DFT results

Compound	Space group	System	Functional	Remark	Result	measured
trigonal CoAg	No. 164	-	EAM (force field)	-	lowest ω_opt(Γ) (< 0 if imaginary) 61.65 1/cm	-
hexagonal HfVN2	No. 174	-	DFT-PBEsol	-	near-Fermi-level density of states (DOS, window half-width ≈ 0.4 eV) 0.429 states/eV per atom	-
rhombohedral PtPd	No. 166	-	DFT-PBE	-	crystal density 16.23 g/cc; average nearest-neighbor distance ⟨dNN⟩ 2.784 Å; cell parameter a 2.789 Å; c 27.48 Å; ⟨d⟩ from the Pt site to its 12 NNs 2.800 Å	-
hexagonal HfMoN2	No. 187	-	MACE-MPA-0 (machine-learned potential)	doubtful: it relaxed to a cell whose proportions differ from the given one's by over 8%	lowest ω_opt(Γ) (< 0 if imaginary) -71.20 1/cm	-
demicheleite-(Br) (bismuth sulfobromide)	-	ε_biax = +3% in the (100) plane	PET-OMat-S+D3(BJ) (machine-learned potential)	-	V/N 27.8 A^3/atom	unstrained BiSBr (Pnma): volume 26.00 Å³/atom (diffraction)
monoclinic GeSi2O6	No. 5	ε_biax = -1.5% in the (001) plane	DFT-PBEsol	-	conduction-band effective mass 0.52 m_e	-
trigonal ordered Ga0.5Al0.5Sb	No. 156	-	PW91	-	bulk modulus 47 GPa	-
orthorhombic ordered Ta0.5Nb0.5N	No. 38	Amm2 ordered phase, 42% dissimilar pairs	DFT-r2SCAN	doubtful: it includes the strain energy of another functional's geometry	ΔE relative to the Amm2 ordered structure (58% unlike pairs) -0.919 meV/atom	-
orthorhombic ordered W0.5Mo0.5	No. 65	ε_biax = +0.8% in the (100) plane	DFT-PBEsol	-	V/N 15.7 A^3/atom	-
Ni2SSe	R-3m	-	revPBE	doubtful: it includes the strain energy of another functional's geometry	formation energy per atom -0.10 eV per atom	-
rhombohedral LuAP	No. 160	-	PET-OMat-S (machine-learned potential)	-	V/N 11.4 A^3/atom	-
monoclinic ordered Ge0.3125Si0.6875	No. 6	-	DFT-r2SCAN	-	shortest Ge–neighbor distance in the first coordination shell 2.384 Å; maximum first-shell Ge–neighbour separation r_max 2.450 Å	-
orthorhombic W3Nb5	No. 35	-	PET-OMat-S (machine-learned potential)	-	V/N 17.4 A^3/atom	-
monoclinic Ba2Sc4HfZrO12	No. 6	under 8 GPa	DFT-HSE06	-	calculated direct band gap 5.372 eV	-
trigonal gadolinium oxyselenide	No. 164	under uniaxial strain of -0.75% in the [0001] direction	DFT-PBEsol	-	cell parameter a 3.860 Å; c 6.763 Å; crystal density 8.098 g/cc; average nearest-neighbor distance ⟨dNN⟩ 2.417 Å; shortest O–neighbor distance in the first coordination shell 2.281 Å; maximum first-shell O–neighbour separation r_max 2.301 Å	unstrained Gd2O2Se (P-3m1): a = 3.891, c = 6.883 Å (single crystal, single-crystal diffraction)
β-quartz germanium dioxide	-	under 4 GPa	optB88-vdW	-	V/N 15.9 A^3/atom	GeO2 (P42/mnm) at ambient pressure: volume 9.22 Å³/atom (diffraction)